Simulation summary

DFT-PBEsol predicts that orthorhombic cobalt diarsenide (CoAs₂) in Pnnm has a DOS within ~0.2 eV of E_F of 0.315 states/eV per atom and a structural energy difference relative to the P21/c form of 24.30 meV/atom.
HSEsol gives a two-dimensional crystal of HfVSe₄ a theoretical band-gap energy of 0.0 eV.
DFT-PBE gives monoclinic PdNiGe₂ in P2₁/m (uniaxially strained by -2.25% along [010]) a DOS within ~0.2 eV of E_F of 0.353 states/eV per atom.
DFT-PBEsol predicts that AgCuGa2Se4 in I-4 has a volume per atom of 23 A^3/atom.
PET-MAD-S 1.6+D3(BJ) (machine-learned potential) predicts that monoclinic SnGeSSe₃ in Pm has a bulk elastic modulus of 39 GPa.
DFT (r2SCAN) gives rhombohedral BFO in R3c (at 8 gigapascals) a theoretical band-gap energy of 1.7 eV.
DFT (r2SCAN) predicts that zeta phase FeZn₁₃ (ε_biax = +0.5% in the (001) plane) has a DOS within ~0.4 eV of E_F of 0.285 states/eV per atom.
DFT-PBEsol predicts that cubic bismuth antimonide (BiSb) in F4̄3m has a crystal density of 6.312 g/cm^3, an average nearest-neighbour interatomic distance of 3.046 Å, a lattice constant a of 7.034 Å and a shortest distance between bismuth and a neighbouring atom of 3.046 Å. In experiments on BiSb (R-3m), the density is 8.392 g/cm³ (284.15 K, specific gravity of Bi-Sb alloy).
PBE+D3(BJ) gives rhombohedral PbSnAs₂ in R3m (constrained to the PbGeAs₂ lattice) a DOS within ~0.2 eV of E_F of 0.225 states/eV per atom and a mean Fermi speed of 3.895 10⁵ m/s.
HSE06@PBE predicts that tetragonal Ba₂ZrPbO₆ in P4/mmm has a theoretical band-gap energy of 1.3 eV.
PET-MAD-S 1.6 (machine-learned potential) gives hexagonal Mg₂MoAs₂F in P6̄m2 a volume per atom of 19 A^3/atom.
DFT-PBE predicts that monoclinic MgPb₄S₃Se₂ in Cm has an electron effective mass m* of 0.23 mₑ.
MACE-MPA-0 (machine-learned potential) predicts that trigonal LaAgZnAs₂ in P3m1 ([11̄00]–[0001] shear strain: +3.6%) has an E_strain of 1.215 meV/atom and a shearing stress (τ) of 0.534 GPa.
MACE-MPA-0 (machine-learned potential) gives GaAl4As4P in R3m a lowest zone-center optical phonon frequency (negative if imaginary) of 52.27 cm-1.
vdW-DF-cx predicts that tetragonal MoTiTe₄ in P4/mmm (+1.5% biaxial strain parallel to (001), zero out-of-plane strain) has a DOS within ~0.2 eV of E_F of 1.126 states/eV per atom, a spin polarisation near the Fermi level of 6.19 % and a highest spin moment of any atom of 1.384 Bohr magnetons.
DFT-PBEsol gives trigonal Ga₃AlP₂As₂ in P3m1 a lattice constant a of 3.917 Å, a c of 12.91 Å, a crystal density of 4.338 g/cm^3 and an average nearest-neighbour interatomic distance of 2.385 Å.
DFT-PBE gives palladium (Pd) a C44 of 70.44 GPa. As measured, it has a C44 of 72 GPa (cubic, single crystal, 298 K, adiabatic).
WC gives YScN2 in P4/mmm (+1.8% shear strain between [001] and [110]) a theoretical band-gap energy of 0.0 eV.
DFT-PBEsol predicts that orthorhombic KEuPd₅Ag₅ in Cmm2 has a net magnetic moment μ of 0.6 μB per atom.
DFT (r2SCAN) predicts that ferroelectric lithium tantalate in R3c (+2.4% biaxial strain parallel to (112̄0), zero out-of-plane strain) has a theoretical band-gap energy of 4.1 eV. Measurements on unstrained LiTaO3 (R3c) find a band gap of 4.8 eV.
rev-vdW-DF2 predicts that monoclinic Pb₃GeSe₄ in Cm (at 3 gigapascals) has a lattice constant a of 5.989 Å, a cell length b of 5.960 Å, a c of 11.94 Å, a crystal density of 7.872 g/cm^3, an average nearest-neighbour interatomic distance of 2.836 Å and an average first-shell bond length around the Se site of 2.932 Å.
PET-OMat-S (machine-learned potential) predicts that trigonal Ta₂CrC₃ in P3̄m1 has an E_f of -0.4 eV/atom.
DFT-PBEsol gives tetragonal Ba₃ZrTi₂O₉ in P4mm (at 5 gigapascals) an electron effective mass m* of 0.62 mₑ.
DFT (LDA) gives Cs2SnBr6 in Fm-3m (on the lattice of Cs2SnI6) a bulk elastic modulus of 2 GPa.
DFT-PBEsol predicts that CdMnS2 in Cm has a lattice constant a of 6.952 Å, a cell length b of 12.05 Å, a c of 6.545 Å, a crystal density of 4.206 g/cm^3, an average nearest-neighbour interatomic distance of 2.418 Å and a β (conventional cell) of 90.03 degrees.
SevenNet-0 (machine-learned potential) gives rhombohedral Ru₂CoAgAl₄ in R3̄m an E_f of -0.5 eV/atom.
SevenNet-l3i5 (machine-learned potential) predicts that monoclinic Zr₂WTiO₈ in Pm (remark: without LO-TO splitting) has a highest-frequency Γ mode without LO–TO splitting of 726 cm-1.
DFT-PBE gives hexagonal Au₂B₃ in P6₃/mmc a theoretical band-gap energy of 0.0 eV.
DFT-PBE gives orthorhombic PdRuFe₄ in Cmme (+2.4% biaxial strain parallel to (001), zero out-of-plane strain) an average nearest-neighbour interatomic distance of 2.502 Å, a minimum distance from Pd to its nearest neighbors of 2.647 Å and a longest Pd bond length in the first coordination shell of 3.108 Å.
HSE06@PBE predicts that antifluorite lithium sulphide in Fm3̄m (ε_biax = -2% in the (001) plane) has a theoretical band-gap energy of 4.2 eV.
SevenNet-0 (machine-learned potential) gives rock-salt terbium arsenide (ε_biax = -1.5% in the (001) plane) a volume per atom of 25 A^3/atom. In experiments on unstrained TbAs (Fm-3m), the volume is 24.73 Å³/atom (diffraction).
optB88-vdW gives orthorhombic ZnMnTe₂ in Pmmm (ε_biax = +0.75% in the (010) plane) a net magnetic moment μ of 0.0 μB per atom.